Computed values

SevenNet-0+D3(BJ) (machine-learned potential) predicts that KLaZr2O6 (potassium lanthanum zirconium oxide) in Amm2 (at a pressure of 4 GPa) has a volume per atom of 14.1 Å³/atom.

PET-OMat-S (machine-learned potential) predicts that GeSi4 in C2/m has a volume per atom of 21.0 Å³/atom.

rev-vdW-DF2 gives FeNiCl4 (iron nickel chloride) in C2/m a volume per atom of 20.1 Å³/atom.

PBE predicts that thiospinel Cr4CuFeS8 (remark: not the ground state) has a volume per atom of 17.4 Å³/atom. In the lab, Cr4CuFeS8 (F-43m) shows a volume of 17.36 Å³/atom (diffraction).